Calculated properties

C2 Hf2 N3 Ti3 [I4/mmm, no. 139], (001) plane strained biaxially by +0.8%
functional: PBE
electronic density of states near the Fermi level (within about 0.2 eV): 0.367 states/eV per atom
strain energy E_s: 2.247 meV/atom
direction-averaged in-plane stress σ_ip (positive for tension): 4.312 GPa

C1 Ge2 Sn3 [I-4m2, no. 119], ε_[110] = +4.5%, uniaxial
functional: PBEsol
electronic density of states near the Fermi level (within about 0.2 eV): 0.175 states/eV per atom
strain energy E_s: 10.33 meV/atom
uniaxial stress (tension positive): 3.255 GPa

Cr1 N5 W4 [I4/m, no. 87], at 3 GPa
functional: PBEsol
electronic density of states near the Fermi level (within about 0.2 eV): 0.302 states/eV per atom
near-E_F spin polarization: 21.38 %
maximum local spin moment: 2.763 Bohr magnetons

Mo1 Na1 O2 [R-3m, no. 166]
functional: LDA
electronic density of states near the Fermi level (within about 0.2 eV): 0.259 states/eV per atom
avg. Fermi velocity v_F: 6.674 10⁵ m/s

AuSn2Sb2 [Aea2]
functional: revPBE
remark: doubtful
electronic density of states near the Fermi level (within about 0.2 eV): 0.490 states/eV per atom

As2 Pd2 Sr1 [I4/mmm, no. 139]
functional: LDA
electronic density of states near the Fermi level (within about 0.2 eV): 0.397 states/eV per atom

C1 Mo1 N1 Nb1 [P3m1, no. 156], ε_[0001] = +1.5%, uniaxial
functional: PBEsol
electronic density of states near the Fermi level (within about 0.2 eV): 0.364 states/eV per atom
avg. Fermi velocity v_F: 3.316 10⁵ m/s
strain energy E_s: 3.803 meV/atom
uniaxial stress (tension positive): 8.330 GPa

Re1 V2 W1 Zr2 [C2/m, no. 12], under +3% shear between [010] and [100]
functional: PBEsol
electronic density of states near the Fermi level (within about 0.2 eV): 0.797 states/eV per atom
strain energy E_s: 3.314 meV/atom
shearing stress (τ): 2.135 GPa

L12 Ni3Pt [Pm-3m]
functional: WC
electronic density of states near the Fermi level (within about 0.2 eV): 1.619 states/eV per atom
avg. Fermi velocity v_F: 2.571 10⁵ m/s
near-E_F spin polarization: -69.33 %
maximum local spin moment: 0.775 Bohr magnetons

Fe1 Ir1 Mn2 [Fm-3m, no. 225], ε_[001] = +0.5%, uniaxial
functional: PBE
electronic density of states near the Fermi level (within about 0.2 eV): 0.876 states/eV per atom
avg. Fermi velocity v_F: 3.209 10⁵ m/s
near-E_F spin polarization: 81.32 %
maximum local spin moment: 2.663 Bohr magnetons
strain energy E_s: 0.073 meV/atom
uniaxial stress (tension positive): 0.472 GPa

ordered TaSi0.75Ge0.25 [Pmmm, no. 47]
functional: PBEsol
electronic density of states near the Fermi level (within about 0.2 eV): 0.432 states/eV per atom

rock-salt ZrN [Fm-3m]
functional: PBE
electronic density of states near the Fermi level (within about 0.2 eV): 0.334 states/eV per atom
avg. Fermi velocity v_F: 10.16 10⁵ m/s
Hill-averaged shear modulus G_H: 150.9 GPa
VRH-averaged elastic modulus E: 377.5 GPa
elastic constant C11: 539.2 GPa
elastic constant C12: 109.7 GPa
lab value: shear modulus = 157 GPa (cubic rocksalt), Young's modulus = 510 GPa (fcc), C11 = 471 GPa (rock salt), C12 = 88 GPa (295 K, neutron scattering)